DFT (PBEsol) gives the (110) facet of V2MnFe in P4/mmm, No. 123 (d_slab = 6.0 Å) (remark: doubtful) a work function φ of 4.84 eV.

DFT (PBE) gives the (0001) facet of δ-Pd2Al3 in P-3m1, No. 164 (d_slab = 15.7 Å) a work function φ of 4.31 eV.

rVV10 gives a 2D sheet of MnFeSSe in Pmm2, No. 25 (layer number N = 1) (remark: doubtful) a work function φ of 4.49 eV.

DFT (PBE) gives a 2D sheet of ordered YCI0.75Br0.25 (remark: doubtful) a work function φ of 4.39 eV.

DFT-LDA predicts that the (001) surface of PdAuSn6Bi2 in P2 (11.7 Å film) has a work function φ of 4.12 eV.

WC predicts that the (010) facet of IrNiGaBi in Pmn21, No. 31 (d_slab = 10.5 Å) has a work function φ of 4.36 eV.

DFT (PBE) gives the (001) facet of body-centered cubic Mo (d_slab = 6.3 Å) a work function φ of 3.85 eV. Measurements on it find a work function of 4.4 eV (single crystal, (001) face).

DFT (PBE) gives the (10-10) facet of La2Sn in P63/mmc, No. 194 (d_slab = 19.7 Å) a work function φ of 3.19 eV.

DFT (PBEsol) predicts that the (10-10) facet of Ni2P in P-62m, No. 189 (d_slab = 5.0 Å) has a work function φ of 4.98 eV.

r2SCAN meta-GGA predicts that a (0001) film of Fe3Sn (about 8 Å thick) has a work function φ of 4.57 eV.

DFT (PBE) predicts that the (010) facet of HfZrN in Cmmm, No. 65 (d_slab = 3.8 Å) has a work function φ of 3.55 eV.

DFT (PBE) predicts that a (101)-oriented film of BaZn2As2 (approximately 8 Å thick, indexed in the ordered unit cell, with Bi on the outermost As sites) has a work function φ of 3.55 eV.

DFT (PBEsol) predicts that the (100) facet of Zr4CAs4 in I4/mmm, No. 139 (d_slab = 7.0 Å) has a work function φ of 4.21 eV.

PW91 gives the (100) facet of ordered PtGe0.5Si0.5 in Pmn21, No. 31 (d_slab = 9.1 Å) a work function φ of 4.84 eV.

r2SCAN meta-GGA gives the (100) facet of AgCuIn4 in I422, No. 97 (d_slab = 6.9 Å) a work function φ of 4.15 eV.

DFT (PBE) gives the (110) facet of MoGeSi in I4mm, No. 107 (d_slab = 4.6 Å) a work function φ of 4.24 eV.

DFT-LDA predicts that the (100) facet of WTiO4 in Pmma, No. 51 (d_slab = 7.9 Å) has a work function φ of 4.90 eV.

DFT (PBEsol) predicts that the (101) facet of CsFe2As2 in I4/mmm, No. 139 (d_slab = 3.6 Å) has a work function φ of 4.08 eV. Measurements on CsFe2As2 (122-type iron arsenide, I4/mmm) find a work function of 1.3 eV ((001) face, photoemission spectroscopy).

DFT-LDA predicts that the (001) facet of CoNiAl2 in P21, No. 4 (d_slab = 13.7 Å) has a work function φ of 4.69 eV.

revPBE predicts that a neutral antimony vacancy (next to 3 Se and 3 Te) in a sheet of Sb2Se2Te (with +1.5% equibiaxial in-plane strain applied to a 35-atom cell) (remark: doubtful) has a work function φ of 5.10 eV.

DFT (PBEsol) gives a 2D sheet of SbVTeSe3 (remark: doubtful) a work function φ of 5.08 eV.

WC gives a (100)-oriented film of VO2 (≈11 Å thick, O → S substitution at the outermost O sites) a work function φ of 5.83 eV.

r2SCAN meta-GGA gives the (11-20) facet of ordered Zr0.5Ti0.5N in R-3m, No. 166 (d_slab = 4.7 Å) a work function φ of 2.92 eV.

r2SCAN meta-GGA gives the (111) facet of YPb3 in Pm-3m, No. 221 (d_slab = 17.0 Å) a work function φ of 3.77 eV.

WC gives the (0001) facet of Pt2Ni in P-3m1, No. 164 (d_slab = 19.4 Å) a work function φ of 5.47 eV.

rev-vdW-DF2 predicts that a 2D sheet of O1-CoO2 (thickness of 3 layers) has a work function φ of 7.93 eV.

DFT (PBEsol) gives the (101) facet of Zr2Ni in I4/mcm, No. 140 (d_slab = 6.0 Å) a work function φ of 3.64 eV.

DFT (PBE) predicts that the (010) facet of TiNiGe in Pnma, No. 62 (d_slab = 5.6 Å) has a work function φ of 4.51 eV.

DFT (PBE) predicts that the (100) facet of LiFeP in P4/nmm, No. 129 (d_slab = 3.6 Å) (remark: doubtful) has a work function φ of 4.01 eV.

r2SCAN meta-GGA predicts that the (001) surface of ZrTiSi4 in P2/c (8.5 Å film) has a work function φ of 3.97 eV.

DFT (PBE) predicts that the (10-10) facet of LuY in R-3m, No. 166 (d_slab = 6.0 Å) has a work function φ of 2.86 eV.

r2SCAN meta-GGA gives the (110) facet of zinc-blende AlSb (d_slab = 6.5 Å) a work function φ of 5.08 eV. Experimentally, it has a work function of 4.86 eV ((110) face).